First-principles data

Sc3SbS3 (Cm) by rMS-RPBEl (remark: doubtful: it includes the strain energy of another functional's geometry) => enthalpy of formation -1.27 eV per atom
AgAlTe2 (I-42d), +1.6% biaxial strain in the (110) plane by PBEsol (remark: doubtful) => mean clamped-ion dielectric constant 9.198, isotropically averaged refractive index n(λ → ∞) 3.033
Nb2PtS4Se2 (P3m1) by HSE06+D3(BJ) (remark: without LO-TO splitting) => ω_max(Γ) 415 1/cm
PtCoO2 (R-3m), at 5 GPa by LAK => calculated VBM–CBM gap 0.00 eV; vs observed: PtCoO2 (delafossite 3R, R-3m) at ambient pressure: band gap = 0 eV (metallic, no gap)
Cu2SiS3 (Cmc21), +2.25% biaxial strain in the (010) plane by r2SCAN => calculated VBM–CBM gap 1.42 eV; vs observed: unstrained Cu2SiS3 (phase not stated): band gap = 2.56 eV
Mg2Pt (C2/c) by PBEsol (remark: without LO-TO splitting) => ω_max(Γ) 371 1/cm
Ca3PtAl3Sn2 (P-62m) by PBEsol => lowest q = 0 optical phonon frequency ν_opt (minus sign if imaginary) 79.71 1/cm, phonon contribution to the basal-plane electrical resistivity at 300 K 23.77 μΩ cm, phonon-limited resistivity along the c axis at 300 K 27.75 μΩ cm, λ_ep 0.238, electron mean free path λ (300 K) 11.88 nm
CdY2ScN (P4/mmm) by HSE06 (remark: doubtful: it includes the strain energy of another functional's geometry) => enthalpy of formation -1.00 eV per atom
VRh (Cmmm), +1.6% uniaxial strain along [001], other dimensions held by HSE06 (remark: without LO-TO splitting) => ω_max(Γ) 362 1/cm
LiSrZnF6 (P312), +1.5% biaxial strain in the (0001) plane by PBEsol (remark: without LO-TO splitting) => ω_max(Γ) 447 1/cm
CsRbLi4Br6 (C2/m) by r2SCAN => first-shell ⟨d⟩ at the Br site 2.688 angstrom
La2PtSi3 (C2) by HSEsol => calculated VBM–CBM gap 0.00 eV
NbVCu2Ge4 (P4mm) by PET-OMAD-S (machine-learned potential) => enthalpy of formation -0.26 eV per atom
V3RuN (Pm-3m) by PBEsol => atomic volume 11.6 Å3/atom
InSe (C2/m) by rVV10 (remark: without LO-TO splitting) => ω_max(Γ) 214 1/cm; vs observed: InSe (gamma (layered), R3m): highest zone-centre phonon = 227 cm⁻¹ (Raman)
CsNbBr6 (R-3m) by r2SCAN => mean clamped-ion dielectric constant 3.816, isotropically averaged refractive index n(λ → ∞) 1.953